{"formula": "(010)-oriented Cd4S2SeTe surface", "sg": "No. 8", "case": "6.4 Å film", "xc": "DFT (r2SCAN)", "specific surface energy [J m-2]": 0.33}
{"formula": "VO2", "case": "(100) film, about 11 Å thick, with S for the outermost O", "xc": "PW91", "E_vac − EF [eV]": 5.87}
{"formula": "Ba2HfNbO6", "sg": "P4/mmm", "case": "neutral O vacancy (next to 1 Hf and 1 Nb), 30-atom cell, from the pure elements", "xc": "DFT (LDA)", "remark": "doubtful: it includes the strain energy of another functional's geometry", "formation energy E_f [eV]": 7.23}
{"formula": "HfTi2N3", "sg": "I4/mmm", "xc": "PET-OMAD-S (machine-learned potential)", "average volume per atom [Å³ per atom]": 10.1}
{"formula": "(010)-oriented Ni3Sn3Bi surface", "sg": "No. 8", "case": "6.1 Å film", "xc": "r²SCAN+rVV10", "remark": "doubtful: it includes the strain energy of another functional's geometry", "specific surface energy [J m-2]": 1.23}
{"formula": "(100)-oriented orthorhombic RuB2 surface", "case": "8.5 Å film", "xc": "r²SCAN+D3(BJ)-ATM", "E_vac − EF [eV]": 5.04}
{"formula": "HfNb3N4", "sg": "No. 187", "case": "neutral V(Hf) center, 32-atom cell, from the pure elements", "xc": "MACE-MPA-0 (machine-learned potential)", "formation energy E_f [eV]": 2.09}
{"formula": "(11-20)-oriented ordered GaAs0.5Sb0.5 surface", "sg": "No. 156", "case": "10.6 Å film", "xc": "DFT (PBEsol)", "theoretical Eg^dir [eV]": 0.718, "experiment": "bulk GaAs0.5Sb0.5 (alloy, F-43m): band gap = 0.81 eV"}
{"formula": "PbZnPF", "sg": "P4/nmm", "case": "(100) surface, 5.9 Å film", "xc": "HSE06@PBE", "theoretical Eg^dir [eV]": 1.663}
{"formula": "L10 FePt", "sg": "No. 123", "case": "neutral B(i) center, under +1.6% of biaxial strain in the (001) plane, 32-atom cell", "xc": "DFT (PBE)", "N(E) within ~0.4 eV of EF [states/eV per atom]": 0.779, "spin polarization ratio near the Fermi energy [%]": -54.34, "total magnetic moment per cell [μB]": 52.93}
{"formula": "(100)-oriented HInO2 surface", "sg": "No. 31", "case": "13.3 Å film", "xc": "HSE06@PBE", "theoretical energy gap [eV]": 3.06, "experiment": "HInO2 (Pmn21): optical gap = 3.7 eV (at an unstated temperature, by diffuse reflectance, on a powder)"}
{"formula": "LaPt2GeSi", "sg": "No. 25", "xc": "PET-OMat-S (machine-learned potential)", "ΔEf [eV per atom]": -1.04}
{"formula": "tetragonal YOF", "sg": "P4/nmm", "case": "(100) surface, 7.6 Å film", "xc": "DFT (r2SCAN)", "conduction band minimum below the vacuum level [eV]": 0.96}
{"formula": "Sb2SSeTe", "sg": "No. 160", "case": "nanosheet, 1 layer", "xc": "MACE-MPA-0+D3(BJ) (machine-learned potential)", "cleavage energy [J m-2]": 0.41}
{"formula": "SiTiN2", "sg": "R-3m", "case": "W substituting for Ti, 1 in 7", "xc": "DFT (PBEsol)", "N(E) within ~0.4 eV of EF [states/eV per atom]": 0.251}
{"formula": "(001)-oriented Ta2NbGe6 surface", "sg": "No. 21", "case": "13.6 Å film", "xc": "r²SCAN+SOC", "remark": "doubtful: it includes the strain energy of another functional's geometry", "specific surface energy [J m-2]": 1.89}
{"formula": "cubic SrSnO3", "sg": "No. 221", "xc": "DFT (PBEsol)", "average volume per atom [Å³ per atom]": 13.4, "experiment": "SrSnO3 (Pnma): volume = 13.13 Å³/atom (diffraction)"}
{"formula": "PdNi2", "sg": "Immm", "xc": "DFT (PBE)", "unit cell dimension a [angstrom]": 2.651, "lattice constant b [angstrom]": 3.573, "unit-cell edge length c [angstrom]": 7.916, "ρ_calc [g/cm^3]": 9.914, "average distance from each atom to its closest neighbor [angstrom]": 2.552, "minimum nearest-neighbour distance [angstrom]": 2.534}
{"formula": "W3Ge2Si4", "sg": "Fmm2", "case": "(010) surface, 20.6 Å film", "xc": "DFT (PBE)", "E_vac − EF [eV]": 4.29}
{"formula": "(11-20)-oriented InGaAlN3 surface", "sg": "No. 156", "case": "9.9 Å film", "xc": "HSE06@PBE", "theoretical Eg^dir [eV]": 1.971}
{"formula": "(0001)-oriented 4H-Au surface", "sg": "No. 194", "case": "12.0 Å film", "xc": "EAM (force field)", "specific surface energy [J m-2]": 0.78, "experiment": "Au (Fm-3m): mean surface energy = 1.4 J/m² (solid-vapor)"}
{"formula": "(001)-oriented pyrite-type NiS2 surface", "case": "8.3 Å film", "xc": "PET-OMat-S (machine-learned potential)", "specific surface energy [J m-2]": 0.23}
{"formula": "Hf2ZrSe6", "sg": "No. 12", "case": "nanosheet, 2 layers", "xc": "PET-OMat-S+D3(BJ) (machine-learned potential)", "cleavage energy [J m-2]": 0.45}
{"formula": "In3Ga4P5As2", "sg": "Cm", "case": "S substituting for As (next to 3 Ga and 1 In), 1 in 4", "xc": "DFT (r2SCAN)", "remark": "doubtful", "energy of substitution [eV]": 0.44}